Compound & Symmetry & Case & Theory & Remark & Result & measured \\
\hline
V6O13 & C2/m & - & rev-vdW-DF2 & open d shells are described poorly without a U & average volume per atom 11 Å^3/atom & volume 11.49 Å³/atom (diffraction) \\
freestanding (112)-oriented tetragonal ZrO$_{2}$ (P42/nmc) thin film with a thickness of 8 cation layers & - & (a, b, c) = (3.6, 3.6, 5.2) Å for indexing, 2:1 F-for-O exchange on both faces, 3 O replaced per face per 37 Å² cell & one-shot HSE06 on r2SCAN+rVV10 orbitals and geometries & not checked against measurements & polymorph energy of the bulk from which the slab was cut, measured from the monoclinic (P21/c) bulk 96.6 meV per cation & - \\
CH$_{3}$CHCH$_{2}$* → CH$_{2}$CHCH$_{2}$* + H* on Si-precovered Co/Si-terminated CoSi(100) (15.4 Si/nm²) & - & lateral cell area: 1.17 nm² & rev-vdW-DF2 & not checked against measurements; the surface itself rearranges; the layer rearranges into a higher form than its reference, and a lower one may exist & ΔE$_{r}$ (each adsorbed species calculated separately) -0.04 eV & - \\
a-InGaZnO (In:Ga:Zn = 4:2:3) & - & O atom (bonded to 2 In and 2 Zn at 1.91 to 2.26 Å), sample 5, generated by quenching, no defect introduced & r2SCAN meta-GGA & such values missed their lab check; a learned potential made the glass & ¹⁷O quadrupole coupling C_Q (eQV_zz/h) 1.93 MHz; quadrupolar asymmetry 0.74 & - \\